First-principles data

Compound  Space group  Case  Method  Remark  Highest optical phonon frequency at Γ [1/cm]  lab value
ordered AlP₀.₄As₀.₆  R3m, no. 160  -  PBEsol  without LO-TO splitting  449  -
CaCdC₂O₆  R3̄, no. 148  -  PBEsol  without LO-TO splitting  1409  -
KYF₄ (potassium yttrium tetrafluoride)  R3̄m, no. 166  under +4.5% shear between [0001] and [11̄00]  PBE  without LO-TO splitting  437  -
CaPd5  P6/mmm  +1.6% biaxial strain in the (0001) plane  SevenNet-0 (machine-learned potential)  without LO-TO splitting  233  -
K3Cl2I  P-6m2  at 6 GPa  LDA  without LO-TO splitting  253  -
ZrO2  P42/nmc  -1.2% uniaxial strain along [001]  PBEsol  without LO-TO splitting  655  unstrained ZrO2 (tetragonal, P42/nmc): highest zone-centre phonon 648 cm⁻¹ (powder, Raman spectroscopy)
CdZnGe4O10  Amm2  -  MACE-MPA-0 (machine-learned potential)  without LO-TO splitting  752  -
2H-WSe2  P63/mmc  -  vdW-DF-C09  without LO-TO splitting  300  highest zone-centre phonon 310 cm⁻¹ (resonant Raman scattering)
hcp Mg  P63/mmc  -  PBE  without LO-TO splitting  261  highest zone-centre phonon 7.23 THz (hcp, 290 K, Γ3+ mode, from force-constant fit to measured phonon data)
4H-Ge  P63/mmc  +2.4% biaxial strain in the (0001) plane  GFN1-xTB (tight binding)  without LO-TO splitting  222  unstrained Ge (diamond, Fd-3m): highest zone-centre phonon 300.7 cm⁻¹ (single crystal, 298 K, Raman scattering)
InGa₃Se₃S  P3m1, no. 156  ε_[0001] = +1.5%, uniaxial  PBE+D3(BJ)  without LO-TO splitting  300  -
ordered Si₀.₅Ge₀.₅  P6₃mc, no. 186  ε_biax = -3% in the (0001) plane  PET-OMat-S (machine-learned potential)  without LO-TO splitting  503  Si0.5Ge0.5 (diamond-type random alloy, Fd-3m): highest zone-centre phonon 490 cm⁻¹ (film, 300 K, Raman scattering)
KNi₂Se₂  I4/mmm, no. 139  ε_biax = +1% in the (001) plane  PET-MAD-S 1.6 (machine-learned potential)  without LO-TO splitting  217  -
In2GaAlSe6  P-6m2  -  PBEsol  without LO-TO splitting  353  -
Pb2Au  I4/mcm  -  PBEsol  without LO-TO splitting  128  -
In₂GaAlO₆  P6̄m2, no. 187  -  revPBE+D3(BJ)  without LO-TO splitting  730  -
ordered Sn₀.₅Ge₀.₅O₂  Cmmm, no. 65  in the TiGeO₄ lattice  MACE-MPA-0 (machine-learned potential)  without LO-TO splitting  837  -
fluorite-type stannic oxide  -  -  PBEsol  without LO-TO splitting  517  SnO2 (rutile, P42/mnm): highest zone-centre phonon 777 cm⁻¹ (single crystal, B2g mode)
InAlO3  R3c  on the lattice of InGaO3  MACE-MPA-0+D3(BJ) (machine-learned potential)  without LO-TO splitting  595  -
LiAgCuSe₂  C2/m, no. 12  -  SevenNet-0 (machine-learned potential)  without LO-TO splitting  422  -
SnSi3C4  P-43m  at 4 GPa  PBEsol  without LO-TO splitting  798  -
Sn6O  P-31c  -  SevenNet-0 (machine-learned potential)  without LO-TO splitting  183  -
NaZnCO₃F  P6̄m2, no. 187  -  SevenNet-l3i5 (machine-learned potential)  without LO-TO splitting  1435  -
NaTl-type LiCd  -  -  PET-OMat-S (machine-learned potential)  without LO-TO splitting  305  -
CoSn₂ (cobalt distannide)  I4/mcm, no. 140  -  r2SCAN  without LO-TO splitting  226  -
PtO₂ (platinum(IV) oxide)  -  2D sheet  PW91  without LO-TO splitting  568  -
MgSnN₂ (magnesium tin nitride)  P3m1, no. 156  -  MACE-MPA-0 (machine-learned potential)  without LO-TO splitting  631  -
IrCu  P6̄m2, no. 187  ε_biax = +0.75% in the (0001) plane  PBE  without LO-TO splitting  248  -
CsCl-type CaTl  -  under +3.38% shear between [001] and [110]  PBE+D3(BJ)  without LO-TO splitting  149  -
TaSbO₅  P2/m, no. 10  -  PBEsol  without LO-TO splitting  876  -
3R-molybdenum(IV) sulfide  -  at 1 GPa  MACE-MPA-0+D3(BJ) (machine-learned potential)  without LO-TO splitting  492  MoS2 (P63/mmc) at ambient pressure: highest zone-centre phonon 470 cm⁻¹ (300 K, infrared reflectivity)
Rb₂PbCdCl₆  P4/mmm, no. 123  -  PBEsol  without LO-TO splitting  266  -